Computed values

orthorhombic ordered Sc0.625Al0.375N [Pmmm] was studied in PBEsol, where its theoretical minimum vertical band gap equals 0.332 eV.
orthorhombic BaSi2 (uniaxial strain ∥ [010]: -3%, transverse dimensions constant) was studied in CAM-B3LYP, where its theoretical minimum vertical band gap equals 4.249 eV. Experimentally, BaSi2 (Pnma) has a smallest direct gap of 1.39 eV (film, 500 nm, 295 K, direct absorption edge from photocurrent spectrum).
rhombohedral ordered W0.5Mo0.5O3 [R3m] was studied in HSE06, where its theoretical minimum vertical band gap equals 3.487 eV.
Within HSE06, orthorhombic ordered ZnS0.25Se0.5Te0.25 [Pmm2] (+2.4% shear deformation between [100] and [010]) is found to have a theoretical minimum vertical band gap of 1.993 eV, a strain energy of 0.798 meV per atom and a shear stress component of 0.450 GPa.
tetragonal CuAlSiSe4 [I-4] was studied in HSE06, where its theoretical minimum vertical band gap equals 3.014 eV.
tetragonal Cu2GaBS4 [I-4] (uniaxial strain ε = +3% along [100]) was studied in TASK, where its theoretical minimum vertical band gap equals 2.570 eV.
tetragonal Y2VAsO8 [I-4m2] was studied in HSE06, where its theoretical minimum vertical band gap equals 5.059 eV.
cubic Rb2LiIrF6 [Fm-3m] was studied in ωB97X, where its theoretical minimum vertical band gap equals 10.10 eV.
orthorhombic CN2OS2 [P2_12_12_1] (under an applied pressure of 1 GPa) was studied in HSE06+D3(BJ), where its theoretical minimum vertical band gap equals 3.593 eV.
Within r2SCANh, orthorhombic RbCd3ZnPAs2 [Pmm2] is found to have a theoretical minimum vertical band gap of 0.981 eV.
Within PBEsol, rhombohedral Y2In2AlN5 [R-3m] (+3% shear deformation between [0001] and [11-20]) is found to have a theoretical minimum vertical band gap of 1.608 eV.
Within PBEsol, Ba4SeTe3 [Pmmm] (at 3 GPa) is found to have a theoretical minimum vertical band gap of 1.305 eV.
tetragonal Mg2ZnSe2Te [I-4m2] was studied in r2SCAN+SOC, where its theoretical minimum vertical band gap equals 2.010 eV.
rhombohedral SnSe2 [R-3m] was studied in r2SCAN+D3(BJ), where its theoretical minimum vertical band gap equals 0.829 eV. When SnSe2 (P-3m1) is measured, the smallest direct gap is 1.62 eV (optical measurement).
Within HSE06, monoclinic ordered Al0.5Ga1.5SSe2 [Cm] is found to have a theoretical minimum vertical band gap of 2.806 eV.
monoclinic ordered W0.75Mo0.25SO [Pm] (uniaxial strain ε = -1% along [100]) was studied in BEEF-vdW, where its theoretical minimum vertical band gap equals 1.289 eV.